Computed values

Within r2SCAN+D3(BJ), tetradymite-type Sb2SeTe2 (+3.6% strain applied along the [0001] axis) is found to have a cell volume per atom of 32 Å3/atom. Experiment gives unstrained Sb2SeTe2 (R-3m) a volume of 30.32 Å³/atom (302 K, diffraction).
Within r²SCAN, LiSbS3 (space group R3c) is found to have a cell volume per atom of 20 Å3/atom.
Within PBEsol, rock-salt PbTe (space group Fm-3m, No. 225) (biaxial ε∥ = -1%, (001) plane) is found to have a cell volume per atom of 33 Å3/atom. In experiments on unstrained PbTe (Fm-3m), the volume is 33.61 Å³/atom (298 K, diffraction).
NaAgBi2O6 (space group R3, No. 146) (under 2 GPa) was studied in PBEsol, where its cell volume per atom equals 13 Å3/atom.
W6Mo (space group Fmmm, No. 69) (-0.75% strain applied along the [010] axis) was studied in PET-OMat-S (machine-learned potential), where its cell volume per atom equals 16 Å3/atom.
Within MEAM (force field), MnCoNi6 (space group P4/mmm, No. 123) (biaxial ε∥ = +1.5%, (001) plane) is found to have a cell volume per atom of 11 Å3/atom.
Within PBE, Ta5CrN6 (space group P-31m, No. 162) is found to have a cell volume per atom of 11 Å3/atom.
Within rigid-ion Morse (force field), ordered Mg0.25Zn0.75O (space group I-42m, No. 121) (biaxial ε∥ = +1.5%, (001) plane) is found to have a cell volume per atom of 12 Å3/atom.
SrTiO3 (space group Imma, No. 74) (biaxial ε∥ = -1.6%, (001) plane) was studied in rigid-ion Morse (force field) (remark: doubtful), where its cell volume per atom equals 12 Å3/atom. When unstrained SrTiO3 (Pm-3m) is measured, the volume is 11.91 Å³/atom (diffraction).
MnFeB8 (space group P2/m, No. 10) (-1% strain applied along the [001] axis) was studied in PBE, where its cell volume per atom equals 7 Å3/atom.
wurtzite SnC was studied in PBE, where its cell volume per atom equals 16 Å3/atom.
Na2MnP2O8 (space group P4bm, No. 100) was studied in PBE+U, where its cell volume per atom equals 13 Å3/atom.
Within LDA, ordered BaZr0.5Ti0.5O3 (space group Fm-3m, No. 225) is found to have a cell volume per atom of 13 Å3/atom.
Within SCAN, WZ AlAs is found to have a cell volume per atom of 23 Å3/atom. As measured, AlAs (F-43m) has a volume of 22.67 Å³/atom (diffraction).
Sr2CaFeO4 (space group Pmmm, No. 47) was studied in PBEsol, where its cell volume per atom equals 15 Å3/atom.
MoVTe2Se2 (space group P3m1) (+1.5% biaxial strain in the (0001) plane) was studied in LDA, where its cell volume per atom equals 22 Å3/atom.
Within PBEsol, ordered InGa0.5Al0.5S3 (space group P-6m2, No. 187) is found to have a cell volume per atom of 21 Å3/atom.
Within SevenNet-l3i5 (machine-learned potential), HfCoGa (space group P-62m, No. 189) is found to have a cell volume per atom of 15 Å3/atom.
Within PBEsol, YLiSi (space group P-62m, No. 189) is found to have a cell volume per atom of 19 Å3/atom.
Within LAK, ordered Cd0.2Hg0.8Te (space group I-4m2, No. 119) (biaxial ε∥ = +1.5%, (100) plane) is found to have a cell volume per atom of 39 Å3/atom.
Within PBE+D3, ordered Mg0.5Zn0.5O (space group P3m1, No. 156) (biaxial ε∥ = +0.5%, (0001) plane) is found to have a cell volume per atom of 12 Å3/atom.
Within PBE, GeSi2O6 (space group C222) (at 6 GPa) is found to have a cell volume per atom of 14 Å3/atom.
ordered InGa0.5Al0.5O3 (space group R3, No. 146) (+2.25% strain applied along the [0001] axis) was studied in MACE-MPA-0 (machine-learned potential), where its cell volume per atom equals 11 Å3/atom.
Within LDA, MoSeTe (space group R3m, No. 160) is found to have a cell volume per atom of 22 Å3/atom.